First-principles data

MgSb₂Se₄ in R3̄m
functional: r2SCAN+rVV10
mean atomic volume: 25 A^3/atom

ScNi₂In₂ in P3̄m1
functional: r2SCAN+rVV10
mean atomic volume: 17 A^3/atom

Dy₆MoO₁₂ in R3̄
functional: r2SCAN+rVV10
mean atomic volume: 13 A^3/atom

magnesite (MgCO₃) in R3̄c
functional: r2SCAN+rVV10
mean atomic volume: 9 A^3/atom
experimental value: volume 9.31 Å³/atom (297 K, diffraction)